Comparing methods with experiment: volume

LaV2Al20 (Fd-3m): calculated: PBE0 16.54 Å³/atom; DFT (LDA) 16.12 Å³/atom; DFT-PBEsol 16.52 Å³/atom | experiment: 16.99 Å³/atom (293 K, diffraction); 16.99 Å³/atom (diffraction)
K3TaS4 (Pnma): calculated: r2SCAN+rVV10 28.65 Å³/atom; r2SCANh 29.57 Å³/atom | experiment: 29.71 Å³/atom (293 K, diffraction)
ThGeS (I4/mmm): calculated: DFT-PBE 22.51 Å³/atom; DFT-r2SCAN 22.51 Å³/atom; DFT-PBEsol 21.66 Å³/atom | experiment: 22.18 Å³/atom (diffraction)
KHF2 (I4/mcm): calculated: PBE+D3 13.85 Å³/atom; DFT (LDA) 12.13 Å³/atom; DFT-PBE 14.23 Å³/atom | experiment: 13.68 Å³/atom (diffraction)